[MACE-MPA-0 (machine-learned potential)] Al3MnNiPtZr3 in P-6, hexagonal: stiffness matrix element C44 = 83.14 GPa, ν (Hill average) = 0.331, longitudinal sound velocity vl (polycrystalline) = 5.189 km/s, polycrystalline transverse sound velocity = 2.607 km/s, Debye temperature derived from elastic moduli = 340.6 K
[r²SCAN] TiInAgCu2Se4 in P-42m, tetragonal: average electron effective mass = 0.79 m_e
[PBEsol] PdCo2Si2 in P4/mbm, tetragonal, +2.4% equibiaxial strain in (100): N(E) within ~0.2 eV of EF = 0.575 states/eV per atom, strain energy Es = 14.88 meV/atom, average in-plane normal stress (+ tensile, − compressive) = 8.330 GPa
[PET-OMAD-S+D3(BJ) (machine-learned potential)] C12H14Ru in P212121, orthorhombic: cell volume per atom = 7.9 Å3/atom [measured: volume 8.68 Å³/atom (100 K, diffraction)]